| Crystal | Space group | System | Functional | Remark | Average volume per atom [Å^3/atom] | measured |
|---|---|---|---|---|---|---|
| Cu3In | P-3m1 | at 2 GPa | DFT (LDA) | - | 13 | - |
| In4Ga2PAs5 | C2 | +0.75% biaxial strain in the (001) plane | DFT-PBEsol | - | 26 | - |
| AlTaCo6 | P4/mmm | - | DFT-PBE | doubtful | 12 | - |
| V2TaNbO8 | Immm | +1.6% uniaxial strain along [001] | SevenNet-0 (machine-learned potential) | - | 12 | - |
| LaTiO3 | P3m1 | - | DFT-PBE | - | 13 | LaTiO3 (Pm-3m): volume 12.05 Å³/atom (diffraction) |
| PrTiO2S | P4/mmm | - | DFT-PBE | not the ground state | 15 | - |
| CoNi4Si10 | R-3m | - | LAK | - | 13 | - |
| Mn5Pd15B | P4mm | - | DFT-PBE | - | 15 | - |
| Zr2Ti3N5 | C2/m | +0.75% biaxial strain in the (001) plane | DFT (LDA) | - | 10 | - |
| Co3Cu3Sn2 | Pmm2 | - | PET-OMat-S (machine-learned potential) | - | 14 | - |
| L10 CoNi | P4/mmm | - | vdW-DF-cx | - | 10 | - |
| rock-salt BaSe | Fm-3m | at 1 GPa | PET-OMat-S (machine-learned potential) | - | 36 | BaSe (Fm-3m) at ambient pressure: volume 35.94 Å³/atom (diffraction) |
| HfTi3Si2Ge2 | Pm | at 4.5 GPa | DFT-PBEsol | - | 15 | - |
| Rb2Li2TeSe3 | P3m1 | at 0.5 GPa | PET-OMat-S (machine-learned potential) | - | 32 | - |
| Ag3SnP7 | P21/m | - | DFT-PBEsol | - | 19 | volume 19.82 Å³/atom (diffraction) |
| Ge4HfSnO8 | P2/m | - | MACE-MPA-0 (machine-learned potential) | doubtful: it relaxed to a cell whose proportions differ from the given one's by over 8% | 16 | - |